| Crystal | Symmetry | System | Functional | Mean atomic volume [Å3/atom] | measured |
|---|---|---|---|---|---|
| Cs₄Au₆S₅ | P31m | -1.5% uniaxial deformation along [112̄0] | DFT-PBEsol | 32.0 | unstrained Cs4Au6S5 (P31m): volume 32.04 Å³/atom (diffraction) |
| Ga3AlAs4 | Pmm2 | +1% biaxial strain in the (100) plane | DFT-PBE | 24.2 | - |
| Tl₂OsCl₃Br₃ | Fmm2 | +2.4% isotropic strain within the (001) plane | SevenNet-l3i5 (machine-learned potential) | 30.9 | - |
| ZrGe₃Si₂N₈ | Pm | - | DFT (r2SCAN) | 12.4 | - |
| monoclinic Cu₂SnS₃ | - | +2% isotropic strain within the (001) plane | PET-OMat-S (machine-learned potential) | 21.0 | unstrained Cu2SnS3 (Cc): volume 20.11 Å³/atom (diffraction) |
| RbAu3S2 | C2/m | -1.5% uniaxial strain along [010] | MACE-MPA-0 (machine-learned potential) | 29.5 | - |
| W₂Nb₂Se₇Te | Pm | - | r²SCAN+D3(BJ) | 21.9 | - |
| ordered Ag₂S₀.₅Te₀.₅ | R3̄m | - | DFT (r2SCAN) | 22.3 | - |
| ordered In₀.₆Al₀.₄As | R3m | +1% isotropic strain within the (0001) plane | PET-OMAD-S+D3(BJ) (machine-learned potential) | 25.6 | - |
| Sr₂TiRuO₆ | P4/mmm | - | DFT-PBE | 12.3 | - |
| LaFeB₂ | P4₁ | - | DFT-PBE | 15.3 | - |
| TiMoSi₄ | P2/c | - | BLYP | 14.8 | - |
| Ta₂ReMoP₄ | P3m1 | - | DFT-PBEsol | 14.7 | - |
| Sb₈Te₉ | R3̄m | +1% uniaxial deformation along [112̄0] | revPBE+D3(BJ) | 30.8 | unstrained Sb8Te9 (R-3m): volume 31.85 Å³/atom (293 K, diffraction) |
| TaW | Cmmm | -1.2% isotropic strain within the (001) plane | LAK | 17.4 | - |
| RbMg2BO3F2 | R32 | - | SevenNet-l3i5 (machine-learned potential) | 18.1 | - |